Pb2Th5O12 in C2/m / r²SCAN / volume per atom 16.4 Å³ per atom
Cu7 La1 O12 in Im-3 / r²SCAN / volume per atom 9.7 Å³ per atom
TiW3Ni2B4 in Pmm2 / r²SCAN / volume per atom 10.2 Å³ per atom
Hg1 Si1 Sr1 Te4 in C2 / r²SCAN / volume per atom 34.6 Å³ per atom
B1 Mg3 N3 in P63/mmc / GGA-PBE / volume per atom 12.7 Å³ per atom [observed: volume 12.46 Å³/atom (diffraction)]
Ge1 Ir1 Mn6 in Fm-3m / r²SCAN / volume per atom 14.2 Å³ per atom
MgAgAs in F-43m, no spin / r²SCAN / volume per atom 20.1 Å³ per atom [observed: MgAgAs (F-43m): volume 20.25 Å³/atom (diffraction)]
Bi2 O3 in Cm / optB86b-vdW / volume per atom 18.2 Å³ per atom [observed: Bi2 O3 (P-421c): volume 16.88 Å³/atom (diffraction)]
Cu2 Rb1 Se4 Ta1 in Ama2 / r2SCAN+rVV10 / volume per atom 26.0 Å³ per atom [observed: volume 26.66 Å³/atom (diffraction)]
Be1 Ca2 P2 in Ibam / GGA-PBE / volume per atom 20.2 Å³ per atom
As1 Hg1 in Cmce, no spin / GGA-PBE / volume per atom 32.0 Å³ per atom
Ge3 Mg1 O6 in R-3 / r²SCAN / volume per atom 11.9 Å³ per atom
La2 Mn1 O6 Pd1 in P21/c / r2SCAN+U / volume per atom 12.7 Å³ per atom
Ir2 Sc1 Si2 in P21/c / r²SCAN / volume per atom 14.8 Å³ per atom
F6 K1 Nb1 in Fm-3m / r²SCAN / volume per atom 23.6 Å³ per atom [observed: F6 K1 Nb1 (P-4c2): volume 16.85 Å³/atom (diffraction)]
B4 Ce1 in P4/mbm / GGA-PBE / volume per atom 10.5 Å³ per atom [observed: volume 10.62 Å³/atom (diffraction)]
Ca2 I1 Sb1 in Pnma / r²SCAN / volume per atom 34.2 Å³ per atom
CsYbBr3 in Pnma / r2SCAN+rVV10 / volume per atom 35.8 Å³ per atom
Ge1 Ru1 Ti1 in Ima2 / r²SCAN / volume per atom 14.8 Å³ per atom
low-temperature Na2Ti3Cl8 / r2SCAN+rVV10 / volume per atom 21.3 Å³ per atom [observed: volume 22.04 Å³/atom (diffraction)]
Ag3 K3 Sb2 in I-43m / r²SCAN / volume per atom 31.1 Å³ per atom
Cs2Se in Cmce / rev-vdW-DF2 / volume per atom 47.7 Å³ per atom
Ir1 Nb1 Rh1 in Pnma, no spin / r²SCAN / volume per atom 15.2 Å³ per atom
rock-salt SnAs in Fm-3m / GGA-PBE / volume per atom 24.4 Å³ per atom
LaCu4Zn in P-6m2 / r²SCAN / volume per atom 16.0 Å³ per atom
Au1 Cd1 Nb6 in R-3m, no spin / r²SCAN / volume per atom 18.0 Å³ per atom
Sb in Pm-3m / GGA-PBE / volume per atom 30.1 Å³ per atom [observed: volume 31.55 Å³/atom (diffraction)]
cotunnite-type MnF2 in Pnma / r2SCAN+U / volume per atom 10.8 Å³ per atom [observed: MnF2 (P42/mnm): volume 13.11 Å³/atom (diffraction)]
B20 RhGe in P213 / r²SCAN / volume per atom 14.8 Å³ per atom [observed: RhGe (Pnma): volume 15.01 Å³/atom (diffraction)]
LiTi4CrBi2 in I4/mcm / r²SCAN / volume per atom 18.9 Å³ per atom
Ag2 Ba1 Ge1 S4 in I-42m / r²SCAN / volume per atom 23.7 Å³ per atom [observed: volume 23.36 Å³/atom (diffraction)]
Fe1 Mn3 Y2 in R-3m / r²SCAN / volume per atom 19.4 Å³ per atom